A neutral Ga vacancy (site 1 of 2) in BaSrGa2Al2 (space group P4mm) (24-atom cell) was studied in M06-SX, where its density of states N(E) averaged over approximately EF ± 0.4 eV equals 0.321 states/eV per atom.
Pd5NiGeSi2 (space group Amm2) was studied in MACE-MPA-0 (machine-learned potential), where its ΔEf equals -0.59 eV/atom.
Sn replacing Sb (Sn_Sb) (next to 1 Al, 2 Ga and 1 In) in InGa4AlSb6 (space group P2) (1 in 24) was studied in PET-OMAD-S (machine-learned potential), where its substitution energy equals 0.68 eV.
Within PBEsol, Sn substituting for Ga in GaAl2P3 (space group P31m) (1 in 6) is found to have a substitution energy of 1.57 eV.
Ti replacing W (Ti_W) in h-tungstic oxide (space group P6/mmm) (11.1% Ti) was studied in r2SCAN, where its theoretical max. energy gap near EF equals 1.019 eV and its theoretical E_LUMO − E_HOMO equals 0.000 eV. Measurements on WO3 (hexagonal, P6/mmm) find a band gap of 2.74 eV (nanostructure, UV-vis diffuse reflectance).
The (1 1 0) surface of Mo8Ru (space group I4/mmm) (13.2 Å film) was studied in HSE06, where its WF equals 4.82 eV.
The (1 1 0) surface of Ba2FeBiO6 (space group Fm-3m) (8.7 Å film) was studied in r2SCAN (remark: not the ground state), where its magnetization M equals 0.37 Bohr magnetons per atom.
Within PBEsol, TiAu12Ag3 (space group P4/mmm) is found to have a density of states N(E) averaged over approximately EF ± 0.4 eV of 0.510 states/eV per atom, a spin polarization near the Fermi level of 12.29 % and a largest atomic spin magnetic moment of 0.560 Bohr magnetons.
SrPdZnGe2 (space group I-4m2) was studied in r²SCAN+SOC, where its theoretical E_gap equals 0.00 eV.
MnPdNi4 (space group P4mm) was studied in r2SCAN, where its density of states N(E) averaged over approximately EF ± 0.4 eV equals 0.879 states/eV per atom, its spin polarization near the Fermi level equals -62.34 %, its polycrystalline shear modulus in the Voigt-Reuss-Hill approximation equals 72.99 GPa, its E_Hill equals 193.5 GPa, its elastic stiffness constant C11 equals 285.6 GPa and its elastic stiffness constant C12 equals 96.23 GPa.
Within r2SCAN, the (010) surface of Pb2HgS2I2 (space group C2/m) (8.9 Å film) is found to have an E_surf of 0.21 J/m².
Within PBEsol, C substituting for Si in Sc4Si3 (space group I-43d) (1 in 12) is found to have a substitution energy of 1.68 eV.
Within PET-OMat-S (machine-learned potential), a neutral Br vacancy in Rb2VCl5Br (space group I4mm) (36-atom cell, from the pure elements) is found to have an E_f of 0.62 eV.
LuCuAl (space group P-62m) was studied in BEEF-vdW (remark: doubtful: it includes the strain energy of another functional's geometry), where its ΔEf equals -0.43 eV/atom.
O replacing Se (O_Se) (site 5 of 5) in Hf4S2Se5Te (space group Pm) (1 in 10) was studied in r²SCAN+D3(BJ), where its theoretical E_LUMO − E_HOMO equals 0.198 eV and its theoretical max. energy gap near EF equals 0.208 eV.
AuCu2 (space group I4/mmm) was studied in r2SCAN, where its density of states N(E) averaged over approximately EF ± 0.2 eV equals 0.295 states/eV per atom and its mean Fermi velocity ⟨vF⟩ equals 10.43 10⁵ m/s.
A neutral O vacancy (V_O) in La2Y2O (space group P4/mmm) (30-atom cell, from the pure elements) was studied in HSE06 (remark: doubtful: it includes the strain energy of another functional's geometry), where its E_f equals 6.13 eV.
Within rVV10, Fe replacing Ni (Fe_Ni) in NiGe (nickel germanide) (space group P4/nmm) (1 in 16) is found to have a density of states N(E) averaged over approximately EF ± 0.4 eV of 0.309 states/eV per atom.
A neutral Ge vacancy (V_Ge) (site 6 of 6) in SnSi2Ge3 (space group Pmm2) (24-atom cell, from the pure elements) was studied in LDA (remark: doubtful: it includes the strain energy of another functional's geometry), where its E_f equals 2.49 eV.
Within PBEsol, Rb3TaS2Se2 (space group Fmm2) is found to have a Debye temperature from elastic wave velocities of 129.8 K.
Within r2SCAN, the (11-20) surface of La2AuZnSi2 (space group P-6m2) (8.5 Å film) is found to have a mean nearest-neighbour distance of 2.663 angstrom, a height difference between the highest and lowest nuclei in the film of 6.608 angstrom and a minimum interatomic distance of 2.379 angstrom.
The (1 1 0) surface of Ti4TaAl5 (space group P2/m) (10.3 Å film) was studied in PBEsol, where its WF equals 3.84 eV.
Within revM06, CuInSnTe2Se2 (space group P1) is found to have a theoretical E_gap of 2.60 eV.
Mo replacing vanadium (Mo_V) in D022 VPd3 (1 in 8) was studied in r2SCAN (remark: doubtful), where its total spin moment per cell equals 9.367 Bohr magnetons.